DFT results

Compound & Space group & Case & Functional & Remark & Result & measured \\
\hline
ZrSiS & P4/nmm & - & rSCAN & - & calculated band gap 0.00 eV & band gap 0 eV (tetragonal layered, metallic, no gap) \\
alpha-Al & - & [001]–[110] shear strain: +1.12% & HISS & - & density of states within about 0.2 eV of the Fermi level 0.330 states/eV per atom; mean Fermi velocity 16.49 10⁵ m/s & - \\
AuV₂ & C2/m, no. 12 & +0.5% biaxial strain parallel to (100) & DFT-HSE06 & - & density of states within about 0.2 eV of the Fermi level 0.622 states/eV per atom; energy relative to the unstrained cell 0.594 meV/atom; mean in-plane stress, positive in tension 1.337 GPa & - \\
Mo₃VB₄ & Cmc2₁, no. 36 & 40% unlike-species pairs, Cmc21 ordering & r2SCAN-L & doubtful: it includes the strain energy of another functional's geometry & energy relative to the Pm order 3.548 meV/atom & - \\
TiTa₂Si₂C₅ & P3m1, no. 156 & 10% unlike-species pairs, P3m1 ordering & DFT-PBEsol & - & volume 12.3 Å³ per atom & - \\
Pd2Co3In3 & P-62m & - & DFT-PBEsol & - & density of states within about 0.2 eV of the Fermi level 1.018 states/eV per atom; spin polarisation near the Fermi level -72.50 %; largest spin moment on one atom 1.294 μB & - \\
CdLaPO & R3̄m, no. 166 & - & sX-LDA & - & calculated band gap 1.77 eV & - \\
MoTiSi₂C₄ & P3m1, no. 156 & - & mBEEF & - & density of states within about 0.2 eV of the Fermi level 0.208 states/eV per atom & - \\